Simulation summary

hexagonal delafossite ScCuO₂ by r2SCAN → net moment 0.00 μB/atom
ScIn3S6 (R3) by Boltzmann equation in r2SCAN → share of the lattice thermal conductivity that is tunnelling between modes at 300 K by the Boltzmann equation in r2SCAN 8.81 %, ratio of the best direction's lattice thermal conductivity to the worst's at 300 K by the Boltzmann equation in r2SCAN 1.19, lattice thermal conductivity in r2SCAN at 300 K in the worst direction 2.61 W/(m K), mean width of the phonons, as a share of their frequency, at 300 K by the Boltzmann equation in r2SCAN 3.02 %, mean lattice thermal conductivity at 300 K by the Boltzmann equation in r2SCAN 2.77 W/(m K)
Ag2HgSnSe2S2 (C2) by HSE06 → computed band gap 0.68 eV
CaV2O5 (Pmmn) by r2SCAN+DMFT at 600 K with no U on the anions, paramagnetic, at long wavelengths → long-wave refractive index by DMFT 2.23
TlCaAsO₄·6H₂O (Pmn2₁) by r2SCAN, static, by perturbation theory → largest static d for like polarisations 1.87 pm/V, powder-averaged static d 1.04 pm/V
BiAuBa (P-6m2) by r2SCAN+rVV10 → volume 32.6 Å³/atom; vs measured: BiAuBa (P63/mmc): volume 31.84 Å³/atom (diffraction)
Ba₃SbBO₃ (P6₃/mmc) by HSE06 → computed least direct gap 2.44 eV
Hf₄BN₃ (Pm-3m) by Eliashberg theory (on r2SCAN's linear response, with PBEsol's spin-orbit correction) → coherence length without defects in r2SCAN, with any correction for spin-orbit coupling 164 nm, product of λ and the phonons' mean square energy in r2SCAN, with any correction for spin-orbit coupling 1032 meV², logarithmic mean energy of the phonons that couple 26.2 meV
Hf₃GeO₈ (I-42m), temperature: 300 by PBEsol → lattice thermal conductivity in its best direction at 300 K by the Boltzmann equation in PBEsol 3.61 W/(m K), mean lattice thermal conductivity with one isotope of each element at 300 K by the Boltzmann equation in PBEsol 3.31 W/(m K), share of the heat-carrying phonons' scattering that is by four-phonon collisions at 300 K by the Boltzmann equation in PBEsol 12.5 %, free path beyond which half of the heat is carried at 300 K by the Boltzmann equation in PBEsol 8.9 nm, lattice thermal conductivity along a at 300 K by the Boltzmann equation in PBEsol 3.61 W/(m K), lattice thermal conductivity along b at 300 K by the Boltzmann equation in PBEsol 3.61 W/(m K)
Ir₂MgPa₂ (P4/mbm) by r2SCAN → net moment 0.00 μB/atom
BiSc4Te3 (I4/mmm) by r2SCAN+rVV10 → width of the hyperbolic range of photon energy 0.00 eV, chroma C* 7, lightness L* 60, redness a* 1, yellowness b* -7, least plasma energy over polarisations 3.40 eV
LaGaOSe2 (Pca21) by AMSET without the carriers' screening of phonons (r2SCAN's bands fitted to HSE06's, with spin-orbit coupling) → share of polar phonons in the pure crystal's scattering of electrons at 900 K 92 %, ratio of the best axis's peak power factor with electrons at 900 K by AMSET to the worst axis's at that doping 5.6, peak power factor with electrons at 900 K by AMSET along the best axis 2.8 μW/(cm K²), conductivity with 10¹⁹ electrons per cm³ at 900 K by AMSET 2 S/cm, mobility with 10¹⁹ electrons per cm³ at 900 K by AMSET 1 cm²/(V s)
SnGa₄Sb₂Se (I-42m) by evGW0 → computed band gap 0.56 eV
Sc₃CaAsSe₃ (Pm-3m) by r2SCAN → computed band gap 0.00 eV
PtSiSb (Pbca) by r2SCAN+rVV10 → density 9.88 g/cm³, energy above competing phases -24 meV/atom, cohesive energy 5.10 eV/atom
Zn₄Ni₁₅Mn (P4/mmm) by r2SCAN → net moment 0.53 μB/atom
InZnAgTe₃ (Cm) by r2SCAN → shear modulus 17 GPa, Young's modulus 45 GPa
Sn₂ZnCaAs₄(112) surface (I-4) by r2SCAN+rVV10 → surface energy 0.61 J/m2
Zn₉Mg₂Ac₃ (Immm) by r2SCAN+rVV10 → density 7.31 g/cm³, energy above competing phases 15 meV/atom, cohesive energy 2.44 eV/atom, states at Fermi level 0.55 per eV per atom
Ho₂O₂CN₂ (P-3m1) by BSE on r2SCAN → linear dichroism of the O K edge 1.61 Mb, depth of the O K edge's first peak under the conduction band by the Bethe-Salpeter equation 0.9 eV
SnGa₄Ba₄Se₁₂ (P-42₁c) by r2SCAN+rVV10 → volume 28.8 Å³/atom; vs measured: volume 28.69 Å³/atom (153 K, diffraction)
hexagonal LiI by perturbation theory (r2SCAN) → electronic permittivity, as AMSET was given it 3.1
Ruddlesden-Popper ZrBa₂O₄ (I4/mmm) by r2SCAN+rVV10 → shear modulus 60 GPa, Young's modulus 156 GPa
InTeS (P2₁/c) by r2SCAN's bands fitted to HSE06's (with spin-orbit coupling) → band gap of the bands used, in HSE06 with spin-orbit coupling 0.46 eV
ZnAg₂O₄ (I4₁/amd) by r2SCAN+U → density 6.25 g/cm³, energy above competing phases 99 meV/atom
SnRb₄O₄ (P-1) by r2SCAN → net moment 0.00 μB/atom
InNaS₂ (R-3m) by r2SCAN+rVV10, without spin-orbit coupling, at 300 K → density-of-states mass of the electrons 0.93 mₑ, density-of-states mass of the holes 5.28 mₑ
Mn2SnO4 (P4322) by r2SCAN+U (remark: without scattering by spins) → lattice thermal conductivity along a at 300 K by the Boltzmann equation in r2SCAN+U 10.06 W/(m K), lattice thermal conductivity along b at 300 K by the Boltzmann equation in r2SCAN+U 10.06 W/(m K), lattice thermal conductivity along c at 300 K by the Boltzmann equation in r2SCAN+U 10.87 W/(m K), lattice thermal conductivity in its best direction at 300 K by the Boltzmann equation in r2SCAN+U 10.87 W/(m K), mean lattice thermal conductivity with one isotope of each element at 300 K by the Boltzmann equation in r2SCAN+U 10.40 W/(m K)
Sn₂Mg₂AsP₃ (C2) by r2SCAN+rVV10 → volume 25.4 Å³/atom
Tl₂AuDy (I4/mmm) by r2SCAN (remark: 4f levels left out) → computed band gap 0.00 eV
Al₄Ag₈Na (I4/mmm) by r2SCAN → bulk modulus 87 GPa
GaGeSb (P-3m1) by r2SCAN+rVV10 → least Grüneisen parameter of a zone-centre line above 50 cm⁻¹ 0.88, highest zone-centre line's Grüneisen parameter 1.35, highest Raman-active line's slope with pressure 5.88 cm⁻¹ per GPa, highest zone-centre line's slope with pressure 5.88 cm⁻¹ per GPa, highest vibration at Γ, without the longitudinal shift 254 cm⁻¹, bulk modulus under hydrostatic pressure 58 GPa